Simulation summary

SrLaCuS3 (Cmcm), +1.6% uniaxial strain along [010]
functional: r2SCAN
volume per atom: 24 Å3/atom

In<sub>4</sub>Au<sub>2</sub>Sb (I4mm, no. 107)
functional: r2SCAN
volume per atom: 23 Å3/atom

BiPd<sub>6</sub>Eu (Cmmm, no. 65)
functional: PBEsol
volume per atom: 17 Å3/atom

Na2CoS2 (Ibam)
functional: r2SCAN
volume per atom: 20 Å3/atom

SrZn3Ga (I4mm), -0.75% biaxial strain in the (110) plane
functional: WC
volume per atom: 19 Å3/atom

MgCd4S3Te2 (R3m)
functional: r2SCAN
volume per atom: 29 Å3/atom

C46H26Br6N8O12 (P-1)
functional: rVV10
volume per atom: 11 Å3/atom

ZnCuLaGe<sub>2</sub> (I-4m2, no. 119)
functional: vdW-DF-C09
volume per atom: 18 Å3/atom

ε-dititanium nitride (P4<sub>2</sub>/mnm, no. 136), uniaxial [001] strain of -1.5%
functional: OFR2
volume per atom: 12 Å3/atom
lab value: unstrained Ti2N (P42/mnm): volume = 12.37 Å³/atom (diffraction)

Zn<sub>2</sub>Hg<sub>4</sub>S<sub>3</sub>Te<sub>3</sub> (P3m1, no. 156)
functional: Stillinger-Weber (force field)
volume per atom: 27 Å3/atom

Zn<sub>4</sub>Au<sub>5</sub>Ge (P4/mmm, no. 123), under 4 GPa pressure
functional: HSE06
volume per atom: 16 Å3/atom

SnZnGe2O6 (R3)
functional: r2SCAN+rVV10
volume per atom: 14 Å3/atom